First-principles data

ZnSnO2 (P4mm)
functional: GW (G0W0 from PBE)
computed E_g^dir: 2.531 eV

TiTaGe2Si2 (F222)
functional: vdW-DF
mean density of states in a window of roughly ±0.2 eV centred on E_F: 0.345 states/eV per atom

HfNbNi2 (P4/mmm)
functional: SevenNet-l3i5 (machine-learned potential)
remark: without LO-TO splitting
highest optical phonon frequency at Γ: 256 1/cm

Zr3HfO8 (Amm2), (001) plane strained biaxially by -0.75%
functional: PBEsol
mean atomic volume: 10.9 Å³/atom

Zn4SnSiO8 (I-4), (110) in-plane biaxial strain of -1.5%, no out-of-plane cell relaxation
functional: PBEsol
lowest q = 0 optical phonon frequency ν_opt (minus sign if imaginary): 71.38 1/cm

filled skutterudite EuOs4Sb12
functional: PBE
net magnetization: 0.36 μB/atom
experiment: saturation moment per atom = 0.353 μB (filled skutterudite, single crystal, printed per Eu)

hexagonal close-packed titanium
functional: PET-OMat-S (machine-learned potential)
mean atomic volume: 17.3 Å³/atom
experiment: volume = 17.66 Å³/atom (diffraction)

PtSTe (F-43m)
functional: CHGNet 0.3.0 (machine-learned potential)
compression modulus: 32 GPa

Au2Pb (Fd-3m), (001) in-plane biaxial strain of +1.6%, no out-of-plane cell relaxation
functional: r²SCAN
remark: doubtful
strain energy: 6.789 meV per atom

Mg5Hg2SeTe6 (Imm2)
functional: r²SCAN
hole effective mass (harmonic mean over directions): 0.493 m_e

RuCoNiSi6 (Imm2), 8 GPa
functional: PBEsol
a: 3.731 Å
b: 5.499 Å
c: 11.34 Å
density: 5.530 g/cm^3
mean nearest-neighbour distance: 2.294 Å
shortest Ni–neighbor distance in the first coordination shell: 2.299 Å

ZnCdTe2 (R3m), (0001) plane strained biaxially by +2.25%
functional: PBE
a: 4.621 Å
c: 43.90 Å
density: 5.313 g/cm^3
mean nearest-neighbour distance: 2.755 Å
shortest Zn–neighbor distance in the first coordination shell: 2.674 Å
largest Zn–ligand distance in the first coordination shell: 2.780 Å

YHfFe4 (F-43m)
functional: WC
mean density of states in a window of roughly ±0.2 eV centred on E_F: 0.753 states/eV per atom
near-E_F spin polarization: 17.36 %
max. atomic spin moment m_s: 1.738 Bohr magnetons

CrI2 (chromium(II) iodide) (P2_1), uniaxial [100] strain of -3%
functional: PBE+D3(BJ)
largest Cr–ligand distance in the first coordination shell: 2.723 Å
mean strain normal to the load axis: 0.845 %

Co2IrSi6 (P-3m1)
functional: PBE
remark: doubtful: it includes the strain energy of another functional's geometry
ΔH_f: -0.45 eV atom⁻¹

TaVMoO8 (Cm), (100) plane strained biaxially by -3%
functional: PBEsol
average electron effective mass: 1.14 m_e